HSE06+D3(BJ) run on Sn₄HfS₄Se₆ (P3m1) finished: calculated band gap = 1.38 eV
LDA run on InGa4AlSb6 (P3m1) finished: calculated band gap = 0.00 eV
MS1 run on Pd₃Au (I4/mmm), at 2 GPa finished: calculated band gap = 0.00 eV
HSE12s+SOC run on PtGe₂ (Fm-3m) finished: calculated band gap = 0.00 eV [measured: PtGe2 (Pnnm): band gap 0 eV (metallic, no gap)]
HSE06 run on Ni₇Ge (Fm-3m), +3.6% biaxial strain in the (001) plane finished: calculated band gap = 0.00 eV
HISS run on BaCoS₂O₈ (C2/m) finished: calculated band gap = 6.43 eV
HSE06 run on CsPbBr₂Cl (Cmc2₁) finished: calculated band gap = 3.72 eV [measured: CsPbBr2Cl (alloy, Pnma): band gap 2.59 eV]
HSE06 run on Si3Ge7 (R3m), +2% biaxial strain in the (0001) plane finished: calculated band gap = 0.68 eV
GW (G0W0@HSE06) run on Mg₄SSe₃ (Cm) finished: calculated band gap = 4.74 eV
LAK run on Li₄OBr₂ (I4/mmm) finished: calculated band gap = 5.52 eV
r2SCAN run on CaP₄ (P2₁/c) finished: calculated band gap = 0.58 eV
HSE03 run on B2 MnPd (remark: not the ground state) finished: calculated band gap = 0.00 eV [measured: MnPd (P4/mmm): band gap 0 eV (metallic, no gap)]
HSE06 run on Al5P4Sb (I-4) finished: calculated band gap = 2.05 eV
HSE06 run on Ag2Ga2SeSTe2 (C2), +1% biaxial strain in the (001) plane, other dimensions held finished: calculated band gap = 1.36 eV
HSE06 run on TiIrRuGe (I-4m2) finished: calculated band gap = 0.00 eV
LDA (VWN) run on CoNi₃Cu₂ (P2/m) finished: calculated band gap = 0.00 eV
r2SCAN+SOC run on Ti₄MoPd₃ (P4/mmm) finished: calculated band gap = 0.00 eV
revM11 run on CoPtF₆ (R-3) finished: calculated band gap = 10.12 eV
r2SCAN+D3(BJ) run on Pt₂TeS₃ (P-3m1) finished: calculated band gap = 0.28 eV
r2SCAN+D3(BJ) run on Cs₂SrOsO₆ (Fm-3m) finished: calculated band gap = 1.43 eV
LDA run on MoGe (Cmcm) finished: calculated band gap = 0.00 eV
HISS+SOC run on Zn₂STe (R3m) finished: calculated band gap = 1.26 eV [measured: ZnS0.5Te0.5 (alloy): band gap 2.36 eV]
r2SCAN+rVV10 run on Ti₂PdNiZn₂In₂ (P-4m2), on the lattice of Zr2PdNiZn2In2 finished: calculated band gap = 0.00 eV
B1WC run on Be₃Zn₃S₅Se (P3m1) finished: calculated band gap = 3.05 eV
PBEsol run on Sr₃Lu₄O₉ (R32), on the lattice of Ba3Lu4O9 finished: calculated band gap = 2.89 eV
HSE06 run on Ba₂CaAl (P4mm) finished: calculated band gap = 0.00 eV
r2SCAN run on Sr₂ZnNi₃Si₄N₂ (C222) finished: calculated band gap = 0.00 eV
HSE03 run on Ga₂AlP₂As (P-3m1), at 6 GPa finished: calculated band gap = 0.00 eV
PBE0 run on double perovskite Sr₂AlNbO₆, +2% biaxial strain in the (001) plane finished: calculated band gap = 5.10 eV
HSE06 run on GeSiO4 (Cmmm), +3% shear strain between [001] and [100] finished: calculated band gap = 5.25 eV
rev-vdW-DF2 run on TaSnSe₂ (P-6m2), -0.75% uniaxial strain along [1-100] finished: calculated band gap = 0.00 eV
HSEsol run on NbCo₃Al₂ (P4/mmm), at 20 GPa finished: calculated band gap = 0.00 eV